We ran GFN1-xTB (tight binding) on AlGaP2 [P-4m2] and found that its volume is 21.9 Å³/atom.

Experiment gives GeO2 (P42/mnm) a volume of 9.26 Å³/atom (diffraction). When GeO2 (germanium dioxide) [I41/amd] is calculated with PBEsol, the volume is 10.5 Å³/atom.

We ran MACE-MPA-0 (machine-learned potential) on HfZr2N3 [I4/mmm] and found that its volume is 12.1 Å³/atom.

When GaBAsSb [R3m] (under biaxial strain of +1.6% in the (0001) plane) is calculated with MACE-MPA-0 (machine-learned potential), the volume is 21.4 Å³/atom.

When Na2Se (Fm-3m) is measured, the volume is 26.31 Å³/atom (diffraction). We ran LDA on antifluorite sodium selenide [Fm-3m] and found that its volume is 24.7 Å³/atom.

When OsO2 (P42/mnm) is measured, the volume is 10.75 Å³/atom (diffraction). We ran PBEsol on OsO2 [P42/mnm] and found that its volume is 10.5 Å³/atom.

As measured, MgF2 (P42/mnm) at ambient pressure has a volume of 10.87 Å³/atom (diffraction). We ran PBE on tetragonal magnesium fluoride (at 2 GPa) and found that its volume is 11.4 Å³/atom.

In the lab, Cs2GeF6 (Fm-3m) shows a volume of 20.18 Å³/atom (diffraction). When Cs2GeF6 [Fm-3m] is calculated with r2SCAN, the volume is 20.0 Å³/atom.

We ran PBEsol on NbV3 [Fm-3m] and found that its volume is 14.1 Å³/atom.

As measured, CuInO2 (R-3m) at ambient pressure has a volume of 13.60 Å³/atom (diffraction). We ran PET-MAD-S 1.6+D3(BJ) (machine-learned potential) on 2H-copper indium oxide (at 2 GPa) and found that its volume is 13.3 Å³/atom.

Experiment gives ScAuGe (P63mc) a volume of 18.34 Å³/atom (diffraction). We ran r2SCAN on ScAuGe [P63mc] and found that its volume is 18.7 Å³/atom.

We ran PBE on cubic Laves phase yttrium dialuminide and found that its volume is 20.3 Å³/atom.

When AgAl3 [Pm-3m] is calculated with PBEsol, the volume is 16.4 Å³/atom.

When half-Heusler ScNiSb [F-43m] (+2.4% uniaxial strain along [001]) is calculated with WC, the volume is 18.6 Å³/atom.

In the lab, unstrained Ti2N (P42/mnm) shows a volume of 12.37 Å³/atom (diffraction). When anti-rutile dititanium nitride (under biaxial strain of +3.6% in the (001) plane) is calculated with PBEsol, the volume is 12.7 Å³/atom.

Experimentally, BP (F-43m) has a volume of 11.68 Å³/atom (diffraction). We ran PET-MAD-S 1.6+D3(BJ) (machine-learned potential) on wurtzite BP [P63mc] and found that its volume is 11.6 Å³/atom.

Experiment gives unstrained Li2Te (Fm-3m) a volume of 22.93 Å³/atom (diffraction). When antifluorite lithium telluride [Fm-3m] (uniaxially strained by +1.2% along [111]) is calculated with vdW-DF, the volume is 24.7 Å³/atom.

Experiment gives TiB2 (P6/mmm) a volume of 8.59 Å³/atom (diffraction). We ran PBEsol on AlB2-type titanium diboride [P6/mmm] and found that its volume is 8.4 Å³/atom.

In the lab, NbN (P-6m2) shows a volume of 10.44 Å³/atom (diffraction). We ran PBEsol on WC-type niobium nitride and found that its volume is 10.7 Å³/atom.

We ran PBEsol on ZrWC2 [P-6m2] and found that its volume is 11.2 Å³/atom.

When TiTaRe2 [P4mm] is calculated with PET-OMat-S (machine-learned potential), the volume is 15.9 Å³/atom.

As measured, Pt2Si (I4/mmm) has a volume of 15.49 Å³/atom (diffraction). We ran PBEsol on α-diplatinum silicide and found that its volume is 15.3 Å³/atom.

When Al2Mo [P4/mmm] is calculated with PW91, the volume is 19.4 Å³/atom.

Experimentally, PbS (Fm-3m) has a volume of 26.06 Å³/atom (250 K, diffraction). We ran PET-OMAD-S (machine-learned potential) on PbS (lead sulfide) [F-43m] and found that its volume is 34.8 Å³/atom.